Simulation summary

elpasolite Rb2NaCoF6 by revPBE => atomic volume 16.9 Å³ per atom
C49 TiSi2 [Cmcm] by GGA-PBEsol => a 3.522 Å, length of lattice vector b 13.37 Å, c 3.560 Å, crystal density 4.122 g cm⁻³, mean nearest-neighbor separation 2.490 Å, shortest interatomic distance d_min 2.398 Å; vs experiment: density = 3.9 g/cm³ (C49); TiSi2 (Cmcm): a = 3.55, b = 13.49, c = 3.55 Å (film, X-ray diffraction, on the paper's own axes)
α-Sn, (110) surface, 11.5 Å film, hydrogen-capped by GGA-PBEsol => nucleus-to-nucleus film thickness excluding hydrogen atoms 9.117 Å, minimum interatomic distance excluding H atoms 2.800 Å
MnS2 [No. 205], (001) surface, 8.3 Å film by GGA-PBE => magnetization M 0.76 μB per atom